{"compound": "tetragonal Pb2ZrTiO6", "space_group": "P4mm", "system": "-1.2% biaxial strain in the (110) plane", "method": "PBEsol", "volume [A^3/atom]": 13}
{"compound": "2H-SiC", "space_group": "P63mc", "system": "started as wurtzite", "method": "PET-OMat-S (machine-learned potential)", "volume [A^3/atom]": 11, "expt.": "volume = 10.34 Å³/atom (diffraction)"}
{"compound": "monoclinic LiNbSe3", "space_group": "C2", "method": "PBEsol", "volume [A^3/atom]": 21}
{"compound": "hexagonal LaCl3", "space_group": "P63/m", "method": "PW91", "volume [A^3/atom]": 27}
{"compound": "PtPdNi2Ge4", "space_group": "Pm", "method": "r2SCAN", "volume [A^3/atom]": 15}
{"compound": "tetragonal Ta2Se8I", "space_group": "I422", "system": "-1.6% biaxial strain in the (001) plane", "method": "PBE", "volume [A^3/atom]": 27}
{"compound": "Cd2STe", "space_group": "P3m1", "method": "PET-OMAD-S (machine-learned potential)", "volume [A^3/atom]": 29}
{"compound": "monoclinic Mo3Mn3IrPt", "space_group": "Pm", "method": "LDA", "volume [A^3/atom]": 13}
{"compound": "CuCoSe2", "space_group": "P3m1", "method": "PBEsol", "remark": "not the ground state", "volume [A^3/atom]": 20}
{"compound": "tetragonal Ga3NAs2", "space_group": "I-4m2", "method": "LDA", "volume [A^3/atom]": 18}
{"compound": "orthorhombic ZnSnO3", "space_group": "Ibam", "method": "PBE", "volume [A^3/atom]": 18}
{"compound": "orthorhombic Fe2Co2PdNi3", "space_group": "Pmm2", "method": "EAM (force field)", "volume [A^3/atom]": 12}
{"compound": "Mo4SSe7", "space_group": "Pm", "system": "+3% biaxial strain in the (001) plane", "method": "r²SCAN+D3(BJ)", "volume [A^3/atom]": 21}
{"compound": "rhombohedral NaAsNBr", "space_group": "R3m", "method": "PBEsol", "volume [A^3/atom]": 17}
{"compound": "rhombohedral TaHf4C2N3", "space_group": "R-3m", "system": "+2.4% biaxial strain in the (0001) plane", "method": "PBEsol", "volume [A^3/atom]": 12}
{"compound": "tetragonal Hf2AgCd", "space_group": "P4mm", "system": "-1.5% biaxial strain in the (001) plane", "method": "PBEsol", "volume [A^3/atom]": 20}